Crystal, Symmetry, Case, Functional, Remark, Calculated band gap E_g [eV], experimental value
TlInAsBr, #69, (100) in-plane biaxial strain of +2%, r2SCAN+rVV10, -, 0.00, -
dhcp cobalt metal, -, -, PBE+SOC, -, 0.00, "Co (phase not stated): band gap 0 eV (a metal, no gap)"
Mo2V2S5Se3, P3m1, +0.8% uniaxial strain along [1-100], PBE+D3(BJ), -, 0.00, -
smithsonite (zinc(II) carbonate), #167, (0001) in-plane biaxial strain of +1.6%, PBE0@PBE, -, 6.65, -
PtAuGe2, #58, at the lattice parameters of PtCuGe2, GGA-PBE, -, 0.00, -
CsW2N6, #227, at a pressure of 7.5 GPa, GGA-PBEsol, -, 0.00, -
Ca2TiSiO6, #123, -, HSE, -, 3.30, -
HfSnO4, #65, -, HSE, -, 4.09, -
SiSn, #216, -, GW (G0W0@PBE), -, 0.93, -
alpha-tin(II) oxide, -, -, DFT-LDA, doubtful: so small a gap may close between the k-points, 0.03, "band gap 0.7 eV (indirect, optical absorption)"
SnSSe, -, 2D slab, HSEsol, -, 0.74, -
Nb2CN, #139, -, r²SCAN, -, 0.00, -
SnSiO4, #5, +3% [001] uniaxial strain, RPBE, -, 3.08, -
Cd4Se3S, #221, (001) in-plane biaxial strain of -1%, DFT-LDA, -, 0.00, -
gold dioxide, #63, (001) in-plane biaxial strain of +3%, rev-vdW-DF2, -, 0.00, -
AlSb, Cm, started as P1, WC, -, 0.00, AlSb (F-43m): band gap 1.63 eV (300 K)
Fe2InO4, R-3m, -, vdW-DF-C09, -, 0.00, -
ReSSe, #2, "under biaxial strain of +2% in the (001) plane, other dimensions fixed", HSE06@PBE, -, 1.53, "unstrained ReSSe (alloy, P-1): optical gap 1.39 eV (exciton peak in optical absorption)"
rock-salt zinc monoxide, #225, (111) in-plane biaxial strain of +2%, PW91, -, 0.62, unstrained ZnO (P63mc): band gap 3.4 eV
tin(II) selenide, #225, at the lattice parameters of GeSe, HSE, -, 0.00, "unstrained SnSe (orthorhombic, Pnma): band gap 0.9 eV"
Cd4HgS5, #44, "under biaxial strain of +3% in the (001) plane, other dimensions fixed", DFT-LDA, -, 0.36, -
In2Ga3AuSb6, #156, -, r²SCAN, -, 0.00, -
BaCaF2Cl2, #166, at a pressure of 4 GPa, HSE06@PBE, -, 5.29, -
BaCaHfZrO6, #47, -, HSE06@PBE, -, 5.26, -